compound & space group & case & method & remark & result & expt. \\
\hline
Ti₂IrSi₂ & Immm, no. 71 & - & LAK & - & average volume per atom 15.0 Å³/atom & - \\
Au₂Ag & I4/mmm, no. 139 & same cell size and shape as Au₂In & AM05 & - & density of states within about 0.2 eV of the Fermi energy 0.275 states/eV per atom; Fermi-surface average of vF 11.91 10⁵ m/s & - \\
Ir2PtCuAl4 & C222 & - & r2SCAN & - & average volume per atom 13.7 Å³/atom & - \\
CsAuZnTe₂ & Cmme, no. 67 & - & r2SCAN & without LO-TO splitting & maximum zone-center phonon frequency (no LO-TO splitting) 190 cm⁻¹ & - \\
InVO₄-V & - & - & r2SCAN & - & static εr 29.8 & - \\
Ca₂Pd₃Au & R3̄m, no. 166 & - & WC & - & density of states within about 0.2 eV of the Fermi energy 0.460 states/eV per atom & - \\
CuGaSi₂O₆ & R32, no. 155 & - & SevenNet-0 (machine-learned potential) & - & lowest optical-branch frequency at the BZ center (negative for an imaginary mode) -138.8 cm⁻¹ & - \\
PbSi5C4Ge2 & P3m1 & - & r²SCAN-L & - & average volume per atom 14.8 Å³/atom & - \\
Mg2Zn2S3Te & P3m1 & - & PET-MAD-S 1.6 (machine-learned potential) & - & c44 18.35 GPa; Voigt-Reuss-Hill Poisson ratio ν_VRH 0.320; isotropic aggregate VP 4.899 km s⁻¹; transverse elastic wave velocity in the polycrystal 2.519 km s⁻¹; θD from the mean sound velocity 293.8 K & - \\
Sr₂Zn₂GeSn & P6̄m2, no. 187 & - & WC & - & theoretical band gap 0.00 eV & - \\
AgBC4N4 & P-43m & - & WC & - & formation enthalpy 0.34 eV atom⁻¹ & - \\
YScSbAsO₈ & I4̄m2, no. 119 & - & HSE06 & - & max. Γ phonon freq. (computed cell) 918.2 cm⁻¹; mixing enthalpy with respect to I4̄m2 YScAs₂O₈ and I4̄m2 YScSb₂O₈ -10.65 meV atom⁻¹ & - \\
In2Ga3AlSb6 & Pmm2 & - & r2SCAN & doubtful: the gap is so narrow that the bands may be inverted & effective mass of electrons 0.02 m_e & - \\
SrBaAgBi & F4̄3m, no. 216 & - & SCAN & - & average volume per atom 34.3 Å³/atom & - \\
Ca₂Cu₄Te₃Se & Cm, no. 8 & - & PBEsol & - & average volume per atom 21.9 Å³/atom & - \\
Sn3S2Se4 & P-3m1 & +3% biaxial strain in the (0001) plane & rVV10 & doubtful: it relaxed to a cell whose proportions differ from the given one's by over 8%; without LO-TO splitting & maximum zone-center phonon frequency (no LO-TO splitting) 270 cm⁻¹ & - \\
MgIrZn & Amm2, no. 38 & - & LDA & doubtful: it includes the strain energy of another functional's geometry & formation enthalpy -0.29 eV atom⁻¹ & - \\
CoPtSe4 & P2/m & - & r²SCAN+rVV10 & - & min. Co–1NN distance 2.371 angstrom; longest center-to-vertex distance in the Co coordination polyhedron 2.384 angstrom & - \\
Lu₂ZrN₃ & P3̄m1, no. 164 & same cell size and shape as Y₂ZrN₃ & BLYP & - & density of states within about 0.2 eV of the Fermi energy 0.197 states/eV per atom & - \\
NbCrCo & Imma & - & r2SCAN & - & lowest optical-branch frequency at the BZ center (negative for an imaginary mode) 114.8 cm⁻¹ & - \\
Hf₄AlPC₂ & P6̄m2, no. 187 & - & HSE06 & - & c33 302.6 GPa; c44 135.9 GPa; Voigt-Reuss-Hill Poisson ratio ν_VRH 0.200; isotropic aggregate VP 5.577 km s⁻¹; transverse elastic wave velocity in the polycrystal 3.416 km s⁻¹; θD from the mean sound velocity 446.5 K & - \\
scheelite-type PbWO4 & I41/a & started as C2/c & DSH & - & theoretical band gap 5.25 eV & optical gap = 4.2 eV (room-temperature reflectance maximum) \\
Mn4CoPd & P4/mmm & - & PBEsol & doubtful: the run may have ended in a false, metastable or unconverged electronic or spin state & lowest optical-branch frequency at the BZ center (negative for an imaginary mode) -755.5 cm⁻¹ & - \\
Sc₆Co₂Ni₃Pt & I4mm, no. 107 & - & PET-OMat-S (machine-learned potential) & - & formation enthalpy -0.58 eV atom⁻¹ & - \\